First-principles data

With PBE+D3(BJ), we obtain for a neutral Te-on-Se antisite (Te(Se)) (site 4 of 4) in Mo4S3Se4Te [Cm, monoclinic] (24-site supercell) an average displacement of first-nearest-neighbor atoms away from the defect site of 0.043 Å and a largest displacement of a host atom of 0.054 Å.
With DFT (PBE), we obtain for Mo at the Hf position (Mo(Hf)) in HfZrC2 [R-3m, rhombohedral] (1/7 substitution) a density of states N(E) averaged over approximately EF ± 0.4 eV of 0.212 states/eV per atom.
With DFT (LDA), we obtain for a neutral B-on-Ga antisite (B(Ga)) in calcite-type GaBO3 [R-3c, rhombohedral] (40-atom supercell, elemental reference states) (remark: doubtful: it includes the strain energy of another functional's geometry) an E_form of 2.18 eV.
Calculations on YScAl2N4 [Pmmm, orthorhombic] with r2SCAN+rVV10 (remark: doubtful: the cell and its end members may not have kept one structure) yield a ΔE_mix vs. Pmmm YSc3N4 and Pmmm YAl3N4 of 164.6 meV atom⁻¹.
With DFT (PBEsol), we obtain for the (11-20) surface of InScSe3 [P63/mmc] (4.3 Å film) a computed band gap Eg of 1.50 eV.
Calculations on a (11-20) thin film of In2PSb (~9 Å slab cut parallel to {110} of the cubic parent structure, with As occupying the outermost Sb sites) with PBE+D4 (remark: doubtful: the smearing may have much effect on the result) yield an E_vac − E_CBM of 4.16 eV.
Calculations on the (110) surface plane of half-Heusler TiNiSi (film thickness 9.8 Å) with DFT (PBE) yield a valence band maximum below the vacuum level of 4.09 eV.
With DFT (r2SCAN), we obtain for a 2D sheet of TiPt2TeSSe4 an E_mix (reference: TiPt2S2Se4 and TiPt2Te2Se4 sheets of the same type) of 46.63 meV atom⁻¹.
Calculations on Si with DFT (PBEsol) yield a volume of 20.0 Å3/atom. In the lab, it shows a volume of 20.02 Å³/atom (298 K, diffraction).
With DFT (PBEsol), we obtain for LaSc [Pmma] (remark: doubtful: the cell and its end members may not have kept one structure) a ΔE_mix vs. P63/mmc Sc and P63/mmc La of 47.42 meV atom⁻¹.
Calculations on Mg2SiGeO6 [R3, rhombohedral] with MACE-MPA-0 (machine-learned potential) yield a volume of 9.5 Å3/atom.
Calculations on Zn at the Ga position (Zn(Ga)) (site 2 of 4) in Ga4TeSe3 [P3m1, trigonal] (1/16 substitution) with PET-OMat-S+D3(BJ) (machine-learned potential) yield a substitutional energy of 0.46 eV.